{"formula": "Sc2Se3", "sg": "P-31c", "case": "neutral Sc vacancy (site 2 of 3), 40-atom cell, Se-rich", "xc": "MACE-MPA-0 (machine-learned potential)", "formation energy [eV]": 1.38}
{"formula": "Hf₂Nb₂C₃", "sg": "P-1, #2", "case": "neutral interstitial niobium, 35-atom cell, chemical potentials of the pure elements", "xc": "DFT (PBEsol)", "formation energy [eV]": 6.51}
{"formula": "cerium(III) bromide (10-10)", "sg": "P6₃/m, #176", "case": "d_slab = 13.8 Å", "xc": "r2SCAN meta-GGA", "net magnetic moment [μB/atom]": 0.25}
{"formula": "BaCu₆As₂", "sg": "P4/mmm, #123", "case": "germanium substituting for arsenic, 25% Ge doping", "xc": "r2SCAN meta-GGA", "density of states within about 0.4 eV of the Fermi level [states/eV per atom]": 0.325}
{"formula": "Ta₅Cr (010)", "sg": "Cmmm, #65", "case": "d_slab = 13.6 Å", "xc": "HISS+SOC", "work function [eV]": 5.01}
{"formula": "MgSc₂In (110)", "sg": "Pmmm, #47", "case": "d_slab = 7.7 Å", "xc": "vdW-DF-cx", "remark": "doubtful: it includes the strain energy of another functional's geometry", "surface energy [J/m2]": 1.34}
{"formula": "Y₅GeTe₄", "case": "thin (001)-oriented layer, ≈9 Å thick, Y → Lu substitution at the outermost Y sites", "xc": "HSE06 hybrid DFT", "work function [eV]": 3.00}
{"formula": "ZrTi₂Ir₂RhIn₃", "sg": "Amm2, #38", "xc": "r²SCAN+SOC", "remark": "doubtful: the average over energy may be far from the value at the Fermi level itself, and can even change the other way", "density of states within about 0.4 eV of the Fermi level [states/eV per atom]": 0.468}
{"formula": "wurtzite-stannite MgCu₂SiS₄", "xc": "r²SCAN+rVV10", "theoretical widest gap near the Fermi level [eV]": 2.226, "theoretical gap between filled and empty levels [eV]": 2.226, "experiment": "optical gap = 3.2 eV (at an unstated temperature, by diffuse reflectance)"}
{"formula": "Ba₂Au₂Sn (100)", "sg": "Immm, #71", "case": "d_slab = 7.1 Å", "xc": "DFT (PBEsol)", "remark": "doubtful", "density of states within about 0.2 eV of the Fermi level [states/eV per atom]": 0.561}
{"formula": "Hf₂Zr₂S₅Se₃", "sg": "P3m1, #156", "case": "arsenic substituting for sulfur (site 5 of 5), 1-in-15 replacement", "xc": "SevenNet-l3i5+D3(BJ) (machine-learned potential)", "substitution energy [eV]": 2.39}
{"formula": "HfSn₂Se₆", "sg": "R-3, #148", "case": "tellurium substituting for selenium, 1-in-24 replacement", "xc": "rVV10", "substitution energy [eV]": 0.40}
{"formula": "Pd₄NiCuSn₂", "sg": "Pmmm, #47", "xc": "vdW-DF2", "density of states within about 0.4 eV of the Fermi level [states/eV per atom]": 0.400}
{"formula": "Zn₂GaPN₄ (100)", "sg": "I-4, #82", "case": "d_slab = 6.7 Å", "xc": "vdW-DF2", "remark": "doubtful: the cell's symmetry or starting geometry may have kept it from a lower structure", "electron affinity [eV]": 6.35}
{"formula": "UCr6P4", "sg": "P-6m2", "xc": "BEEF-vdW", "density of states within about 0.4 eV of the Fermi level [states/eV per atom]": 1.247}
{"formula": "Zr₃TaSe₈", "sg": "R-3m, #166", "case": "free-standing 2D crystal, 1-layer", "xc": "r²SCAN+D3(BJ)", "theoretical band gap [eV]": 0.00}